Crystal, Symmetry, System, Theory, Remark, Result, experiment
PtNi3GeSi3, Pm, -, DFT (PBE), -, D(E_F) 0.315 states/eV per atom, -
alpha-GeTe, R3m, -1.5% biaxial strain in the (11-20) plane, DFT (PBEsol), -, volume 26 A^3/atom, unstrained GeTe (Fm-3m): volume = 27.16 Å³/atom (diffraction)
Sr2HfSnO6, I4/m, -, DFT (r2SCAN), -, calculated min. direct gap 4.628 eV, -
NaBaCeBiO6, F-43m, -, MACE-MPA-0 (machine-learned potential), -, volume 16 A^3/atom, -
ordered GaAs0.25Sb0.75, P-43m, -, DFT (PBEsol), -, D_calc 5.523 g/cm^3; mean nearest-neighbor separation 2.553 Å; unit-cell parameter a 6.002 Å; mean distance between the arsenic site and the 4 closest atoms 2.506 Å, -
La2ScAlO6, I4/m, pressurized to 4 GPa, DFT (r2SCAN), -, m_e* 0.66 m0, -
Ni, -, -, DFT (PBEsol), -, unit-cell parameter a 3.461 Å; D_calc 9.402 g/cm^3; mean nearest-neighbor separation 2.447 Å; shortest Ni–neighbor distance in the first coordination shell 2.447 Å; longest Ni bond length in the first coordination shell 2.447 Å, "a = 3.52 Å (cubic, 300 K), density = 8.9 g/cm³ (fcc, 298 K)"
rhombohedral LaAlO3, R-3c, +1% uniaxial strain along [0001], DFT (PBEsol), -, strain energy 1.133 meV atom⁻¹; uniaxial stress (tension positive) 3.601 GPa, -
NaLaHfSnO6, F-43m, -, DFT (PBE), doubtful, direction-averaged hole mass m_h (harmonic mean) 1.458 m0, -
AuSn2, Fm-3m, -, DFT (r2SCAN), doubtful, average band velocity magnitude at E_F 10.07 10⁵ m/s, -
ZrGeO4, P-4m2, -, DFT (PBEsol), -, m_e* 0.25 m0, -
Ru7B3, P63mc, -, DFT (PBEsol), -, volume 11 A^3/atom, volume = 11.37 Å³/atom (diffraction)
HgTe, P3221, -, DFT (PBE), -, Hill-averaged shear modulus G_H 7.59 GPa; modulus of elasticity (Hill average) 18.37 GPa; elastic stiffness coefficient c11 19.01 GPa; elastic stiffness coefficient c12 1.48 GPa; elastic stiffness coefficient c13 7.22 GPa; elastic stiffness coefficient c33 31.04 GPa, "HgTe (F-43m): shear modulus = 14.7 GPa, Young's modulus = 39.4 GPa (290 K, Hill average from single-crystal stiffnesses)"
VMoS4, P-6m2, -, DFT (r2SCAN), -, average DOS within approximately ±0.2 eV of the Fermi level 0.129 states/eV per atom; electron spin polarization in an energy window around E_F -54.07 %; maximum spin magnetic moment on a single atom 0.978 μB, -
HfTi2Si3, Cmmm, pressurized to 8 GPa, DFT (r2SCAN), doubtful, average DOS within approximately ±0.2 eV of the Fermi level 0.464 states/eV per atom, -
EuCo2Al9, P6/mmm, -, PBE+U, -, net magnetic moment μ 0.6 μ_B/atom, -
Ta2O5, Pmmn, -, HSE06@PBE, -, calculated min. direct gap 4.541 eV, "Ta2O5 (Amm2): band gap = 4.0 eV (powder, diffuse reflectance)"
ordered AgGaSe0.5S1.5, P1, ordered P1 structure with 58% unlike-atom pairs, MACE-MPA-0 (machine-learned potential), -, volume 23 A^3/atom, -
hexagonal InGaO3, P63/mmc, at 3 GPa, DFT (r2SCAN), -, calculated min. direct gap 2.544 eV, "InGaO3 (β-Ga2O3 type, C2/m) at ambient pressure: band gap = 3.3 eV (approximate)"
TiO2, P42/nmc, -, PET-MAD-S 1.6 (machine-learned potential), doubtful: the cell is unstable against strain in DFT, elastic stiffness coefficient c11 258.7 GPa; elastic stiffness coefficient c12 342.6 GPa; elastic stiffness coefficient c13 67.55 GPa; elastic stiffness coefficient c33 175.9 GPa; elastic stiffness coefficient c44 -138.0 GPa, -
ZrTaNb2N4, R-3m, pressurized to 12 GPa, DFT (PBEsol), -, dilatation ΔV/V -3.425 %, -
ordered Mg0.75Zn0.25Se, P3m1, -, DFT (PBE), -, calculated bandgap energy 2.0 eV, -
Ga2AlP3, Cmc21, ordered Cmc21 structure with 56% unlike-atom pairs, DFT (PBEsol), -, ΔE_f -0.5 eV atom⁻¹, -
NaCl-type SnSe, -, -, SCAN, -, volume 27 A^3/atom, volume = 27.27 Å³/atom (diffraction)